First-principles data

Task: estimate the DD-r2SCANH result for monoclinic Cd3PbS4 (Cm).
Answer: theoretical band gap Eg 2.56 eV

Q: What does optB88-vdW give for a (001)-oriented surface of monoclinic GaKSe2 (C2/c) (slab thickness = 5.4 Å)?
A: The theoretical band gap Eg is 2.62 eV.

Task: estimate the HSE06 result for a (10-10)-oriented surface of trigonal Sn6CuAu3Pd2 (P-3m1) (slab thickness = 10.9 Å).
Answer: theoretical band gap Eg 0.00 eV

Task: estimate the HSE06 result for a (100)-oriented surface of tetragonal Ag2SrSbAs (P4/nmm) (slab thickness = 6.9 Å).
Answer: theoretical band gap Eg 0.00 eV

Q: What does r2SCAN+rVV10 give for orthorhombic PbSbO2I (Cmcm)?
A: The theoretical band gap Eg is 2.03 eV.
When PbSbO2I (alloy, I4/mmm) is measured, the band gap is 2.48 eV (UV/Vis diffuse reflectance).

Q: What does PBEsol give for a (100)-oriented surface of tetragonal SnZr2Mg (I4/mmm) (slab thickness = 8.6 Å)?
A: The theoretical band gap Eg is 0.00 eV.

Task: estimate the r2SCANh result for tetragonal MnUBa2S2O4 (I4/mmm).
Answer: theoretical band gap Eg 1.85 eV

Q: What does HSE06 give for cubic ZnMg3N (Pm-3m)?
A: The theoretical band gap Eg is 0.00 eV.